Within PBEsol+D3(BJ), Ba₂SrAs₂ (P3̄m1, #164) is found to have a hole eff. mass (directional harmonic avg.) of 0.258 m_0.
Within PET-MAD-S 1.6 (machine-learned potential), HgInF5 (Cmcm) is found to have a formation energy of -2.27 eV atom⁻¹.
Within DFT-PBEsol, NbMo₂Si₆ (C222, #21) is found to have a frequency of the lowest Γ-point optical mode (negative values denote imaginary frequencies) of 176.9 cm^-1, an electron-phonon coupling constant λ of 0.247 and an electron mean free path (EMFP) at room temperature of 7.913 nm.
Within DFT-PBEsol, CrPt₂Pd (P4/mmm, #123) is found to have a stiffness matrix element C12 of 202.0 GPa, a stiffness matrix element C13 of 187.6 GPa, a stiffness matrix element C33 of 337.2 GPa, a stiffness matrix element C44 of 127.0 GPa, a largest local spin magnetic moment μ_spin of 2.699 μ_B and a Hill-averaged Poisson ratio of 0.311.
Within DFT (r2SCAN), CuIn₂PSe₂ (I4̄m2, #119) is found to have an a-axis lattice constant of 4.150 Å, a cell parameter along the c axis of 17.41 Å, a mass density of 5.341 g/cc, a mean nearest-neighbor separation of 2.489 Å, a minimum distance from P to its nearest neighbors of 2.549 Å and a longest P–neighbour distance in the first coordination sphere of 2.549 Å.
MgHg₂Zn₃S₆ (P3m1, #156) (pressurized to 1 GPa) was studied in hybrid DFT (HSE06), where its calculated bandgap equals 1.88 eV.
Heusler Co₂MnSb was studied in RPA@PBEsol (remark: doubtful: it includes the strain energy of another functional's geometry), where its formation energy equals -0.13 eV atom⁻¹.
Zr₅TaAl₃C₃ (Cm, #8) was studied in DFT (r2SCAN), where its density of states within about 0.4 eV of the Fermi energy equals 0.406 states/eV per atom, its ω_max(Γ) of the simulation cell equals 630.0 cm^-1 and its ΔE_mix vs. R3m Zr₂AlC and R3m Ta₂AlC equals -10.50 meV/atom.
NaMgSb (F-43m) was studied in DFT-PBEsol (remark: doubtful), where its mean electronic dielectric constant ε∞ equals 9.595, its directionally averaged lattice thermal conductivity κL at room temperature equals 4.791 W/mK, its isotopically pure lattice thermal conductivity κ_pure at room temperature, averaged over x, y and z equals 4.846 W/mK and its directionally averaged long-wavelength refractive index equals 3.098.
InGa3PSb2As (Pmm2) was studied in DFT (LDA), where its cell volume per atom equals 25.4 Å³ per atom.
CsAuCdSe2 (Cmme) (-1.5% biaxial strain in the (001) plane) was studied in DFT (r2SCAN), where its a-axis lattice constant equals 6.677 Å, its lattice constant b equals 14.19 Å, its cell parameter along the c axis equals 6.542 Å, its mass density equals 6.430 g/cc, its mean nearest-neighbor separation equals 2.752 Å and its minimum distance from Cd to its nearest neighbors equals 2.698 Å.
Within hybrid DFT (HSE06), La2SbTe (R-3m) is found to have a bulk modulus of 57 GPa.
Mg₃Hg₃S₄Te₂ (P3m1, #156) was studied in MS0 (remark: doubtful: the gap is so narrow that the bands may be crossed or inverted), where its calculated minimum direct band gap equals 0.082 eV.
Within DFT-PBEsol, rocksalt TiC (Fm3̄m, #225) is found to have a cell volume per atom of 9.9 Å³ per atom. In the lab, it shows a volume of 10.13 Å³/atom (diffraction).
InTe (Fm-3m) (-3% uniaxial strain along [111]) was studied in HISS, where its frequency of the lowest Γ-point optical mode (negative values denote imaginary frequencies) equals 74.09 cm^-1.
NaCaCdInBr6 (R3) was studied in MACE-MPA-0 (machine-learned potential), where its Debye temperature from elastic constants equals 145.2 K.
Within MACE-MPA-0 (machine-learned potential), LiIr₂Ge₂ (I4/mmm, #139) is found to have a cell volume per atom of 17.4 Å³ per atom.
Sr₂N₂H (C2/c, #15) was studied in hybrid DFT (HSE06), where its formation energy equals -0.47 eV atom⁻¹.
InGa₃BAs₅ (Cm, #8) was studied in DFT (r2SCAN), where its formation energy equals -0.27 eV atom⁻¹.
SrRhGe₃ (I4mm, #107) (pressurized to 5 GPa) was studied in DFT-PBEsol, where its cell volume per atom equals 18.8 Å³ per atom.
Within r2SCAN+D3(BJ), Sr₂TeI₂ (P3̄m1, #164) ((0001) in-plane biaxial strain of +2%) is found to have a frequency of the lowest Γ-point optical mode (negative values denote imaginary frequencies) of 44.90 cm^-1.
Within vdW-DF2, AuGa4AlSb6 (P3m1) is found to have a cell volume per atom of 33.0 Å³ per atom.
MnNi (Pmma, #51) (at the lattice parameters of MnPt) was studied in hybrid DFT (HSE06), where its density of states within about 0.4 eV of the Fermi energy equals 0.367 states/eV per atom, its spin polarisation near the Fermi level equals -5.12 % and its largest local spin magnetic moment μ_spin equals 4.517 μ_B.
Within hybrid DFT (HSE06), In2Al2N3P (P3m1) is found to have a calculated bandgap of 0.00 eV.